KSbS in P21/m
functional: DFT (PBEsol)
remark: without LO-TO splitting
ω_max(Γ): 378 1/cm

Pd5YTe in P4/mmm
functional: WC
density of states within about 0.2 eV of the Fermi energy: 0.411 states/eV per atom

Au3Na2KSb2 in R-3m
functional: PBEsol+D3
E_f: -0.31 eV/atom

ordered Hf0.5Zr1.5NbN3 in P-6m2
functional: PET-MAD-S 1.6 (machine-learned potential)
cell volume per atom: 11.5 A^3/atom

calcite-type InBO3
functional: PET-OMAD-S (machine-learned potential)
elastic tensor component C44: 67.20 GPa
ω_max(Γ) of the simulation cell: 1212 1/cm
Poisson's ratio (Voigt–Reuss–Hill average): 0.301
longitudinal sound velocity v_l (polycrystalline): 6.881 km s⁻¹
polycrystalline transverse sound velocity: 3.673 km s⁻¹
Debye temperature from elastic constants: 557.8 K

B11 AgTi, +0.8% uniaxial strain along [110]
functional: r2SCAN meta-GGA
a: 2.904 Å
unit-cell edge length c: 8.137 Å
theoretical density: 7.536 g/cc
mean distance to the closest neighbouring atom: 2.842 Å
shortest center-to-vertex distance in the Ti coordination polyhedron: 2.779 Å
maximum distance from Ti to its first-shell neighbors: 2.939 Å
measured: unstrained AgTi (tP4, P4/nmm): a = 4.11 Å

δ-GaSe, +2% uniaxial strain along [11-20]
functional: r2SCAN+D3(BJ)
E_strain: 2.782 meV atom⁻¹
uniaxial stress σ (positive in tension): 1.787 GPa

Al6P2As3Sb in P-4m2
functional: r2SCAN meta-GGA
frequency of the lowest Γ-point optical mode (negative values denote imaginary frequencies): 61.48 1/cm

WO2 in Fm-3m, at 5 GPa
functional: r2SCAN meta-GGA
a: 4.894 Å
theoretical density: 12.23 g/cc
mean distance to the closest neighbouring atom: 2.119 Å
shortest center-to-vertex distance in the O coordination polyhedron: 2.119 Å
maximum distance from O to its first-shell neighbors: 2.119 Å
relative volume change: -1.478 %
measured: WO2 (monoclinic, P21/c) at ambient pressure: density = 10.8 g/cm³ (298 K)

Cu2TeI2Br4 in P-1
functional: r2SCAN+D3(BJ)
remark: doubtful
m_e*: 0.68 mₑ

Zn6TiMg in P4/mmm
functional: DFT (PBEsol)
bulk modulus B: 89 GPa

FePdNi4 in F-43m
functional: r2SCAN meta-GGA
density of states within about 0.2 eV of the Fermi energy: 0.982 states/eV per atom
spin polarization near E_F: -70.78 %
polycrystalline shear modulus in the Voigt-Reuss-Hill approximation: 88.53 GPa
aggregate Young's modulus Y (VRH): 230.9 GPa
elastic tensor component C11: 298.4 GPa
elastic tensor component C12: 145.2 GPa

BaTiP2S8 in P-3
functional: PET-OMat-S+D3(BJ) (machine-learned potential)
remark: without LO-TO splitting
ω_max(Γ): 597 1/cm

2H-MoTe2 in P63/mmc, -1.5% uniaxial strain along [0001], other dimensions held
functional: mBEEF
calculated smallest direct gap: 1.026 eV
measured: MoTe2 (P63/mmc): smallest direct gap = 1.06 eV (roughly, as the A exciton's energy, at an unstated temperature, by spectroscopic ellipsometry, on exfoliated multilayer flakes)

GaIn2N3 in P-3m1, -0.75% uniaxial strain along [0001]
functional: DFT (PBEsol)
remark: without LO-TO splitting
ω_max(Γ): 561 1/cm

Al2PNbO8 in Cmmm
functional: r2SCAN+D3(BJ)
frequency of the lowest Γ-point optical mode (negative values denote imaginary frequencies): -192.8 1/cm
relative permittivity ε_r (electronic contribution, averaged over directions): 4.291
polarization-averaged long-wavelength refractive index: 2.071

ordered AuBr0.5I0.5 in P-421m
functional: DSH
calculated band gap E_g: 3.09 eV

V2CSn in R-3m
functional: DFT (PBEsol)
orientationally averaged ρλ figure of merit: 8.057 10⁻¹⁶ Ω m²
(ρλ)_ab: 7.223 10⁻¹⁶ Ω m²
ρλ figure of merit for c-axis transport: 10.48 10⁻¹⁶ Ω m²
Poisson's ratio (Voigt–Reuss–Hill average): 0.346
longitudinal sound velocity v_l (polycrystalline): 5.338 km s⁻¹
polycrystalline transverse sound velocity: 2.587 km s⁻¹

Ni3CoZr8 in P422
functional: PET-OMat-S (machine-learned potential)
polycrystalline shear modulus in the Voigt-Reuss-Hill approximation: 20.83 GPa
aggregate Young's modulus Y (VRH): 58.72 GPa
ω_max(Γ) of the simulation cell: 205.1 1/cm
enthalpy of mixing ΔH_mix from the I4/mcm end members Zr2Co and Zr2Ni: 1.819 meV atom⁻¹
Poisson's ratio (Voigt–Reuss–Hill average): 0.409
longitudinal sound velocity v_l (polycrystalline): 4.331 km s⁻¹

YSc5AlN7 in R3m, -2% uniaxial strain along [1-100]
functional: MACE-MPA-0 (machine-learned potential)
cell volume per atom: 11.4 A^3/atom

BiCaAsO6 in P312, +0.5% biaxial strain in the (11-20) plane
functional: DFT (PBEsol)
cell volume per atom: 13.2 A^3/atom

SnAg4Pt in C2/m
functional: HSE06 hybrid DFT
remark: doubtful
density of states within about 0.2 eV of the Fermi energy: 0.261 states/eV per atom

CoAu2AgIn in P3m1
functional: PBEsol+SOC
calculated band gap E_g: 0.00 eV

CdI2-type VI2 in P-3m1, +3% uniaxial strain along [1-100]
functional: r2SCAN+rVV10
cell volume per atom: 32.7 A^3/atom